Computed values

compound & space group & case & theory & result & lab value \\
\hline
TmAg4Al & R3m & - & r²SCAN & theoretical density 9.42 g/cm³; formation energy with respect to competing phases -6 meV/atom; electronic density of states at the Fermi level N(E_F) 0.11 per eV per atom & - \\
Li5BiS4 & R-3m & - & r²SCAN+D4 & enthalpy of formation -1.2 eV atom⁻¹ & - \\
CdP8Te & P2 & - & r²SCAN & net magnetization 0.0 μB per atom & - \\
NaMnCrO4 & Imma & - & r²SCAN+U & theoretical density 4.22 g/cm³ & - \\
Sr2NiPtO6 & C2/m & - & r²SCAN & cell volume per atom 12 Å³/atom & - \\
Rb3LiSn4 & P21 & - & r²SCAN & enthalpy of formation -0.4 eV atom⁻¹ & - \\
CsAgI2 & P4/nmm & - & HSE06 & cell volume per atom 44 Å³/atom & - \\
HgF2 & Pmm2 & - & r²SCAN & net magnetization 0.0 μB per atom & - \\
Pt2NiGe & Fmmm & - & r²SCAN & cell volume per atom 14 Å³/atom & - \\
DyIrSn & P-62m & - & r²SCAN & incompressibility 132 GPa & - \\
Li2Mg3Si2 & R3m & - & r²SCAN & theoretical density 1.86 g/cm³; formation energy with respect to competing phases 10 meV/atom; E_coh per atom 2.76 eV atom⁻¹ & - \\
UIrSi & Pnma & - & r²SCAN & electronic density of states at the Fermi level N(E_F) 0.691 per eV per atom & - \\
LiMnCrO4 & Imma & - & PBE & cell volume per atom 10 Å³/atom & - \\
MnCrWO6 & P42nm & - & r²SCAN+U & theoretical density 6.75 g/cm³ & - \\
TlMn2Cl6 & Pc & - & r²SCAN & largest atom-resolved magnetic moment 4.09 Bohr magnetons; net magnetization 0.46 T; magnitude of the spin polarisation of the Fermi-level density of states 100 %; energy of the lowest non-ferromagnetic order relative to the ferromagnetic state 33 meV per magnetic atom & - \\
TiAl2Ge & I-4m2 & no spin & r²SCAN & theoretical density 4.73 g/cm³; E_coh per atom 4.30 eV atom⁻¹; electronic density of states at the Fermi level N(E_F) 0.24 per eV per atom & - \\
LiLuCdWO6 & R3 & - & r²SCAN & cell volume per atom 12 Å³/atom & - \\
MoOTe & P4/nmm & - & r²SCAN+rVV10 & theoretical density 7.62 g/cm³; formation energy with respect to competing phases 372 meV/atom; E_coh per atom 4.64 eV atom⁻¹; electronic density of states at the Fermi level N(E_F) 0.42 per eV per atom & - \\
TlAgCdTe2 & I-4m2 & - & HSE06 & calculated minimum direct energy gap 1.63 eV & - \\
RbBiF6 & Fm-3m & - & PBE0 & cell volume per atom 28 Å³/atom & RbBiF6 (R-3): volume 16.93 Å³/atom (diffraction) \\
BrCl & Cmcm & - & optB86b-vdW & cell volume per atom 28 Å³/atom & - \\
RbCoGe2O6 & P63/mcm & NM calculation & r²SCAN+rVV10 & theoretical density 4.59 g/cm³; E_coh per atom 4.94 eV atom⁻¹ & - \\
Ba4Mn3O9 & P-6m2 & - & r²SCAN+U & cell volume per atom 15 Å³/atom & - \\
Ba2PdZn3As4 & P-4m2 & NM calculation & r²SCAN+rVV10 & cell volume per atom 22 Å³/atom & - \\